According to r2SCAN0, luberoite (Pt5Se4) has a volume of 18 Å³/atom. As measured, it has a volume of 18.35 Å³/atom (diffraction).